How well do first-principles methods describe ScFe4Al8 (I4/mmm)?

Lattice constant a: expt.: 8.623 Å (8 K) | calculated: r²SCAN 8.612 Å; PBE 8.6 Å; PBEsol 8.519 Å
Lattice constant c: expt.: 4.998 Å | calculated: r²SCAN 4.969 Å; PBEsol 4.95 Å; PBE 5 Å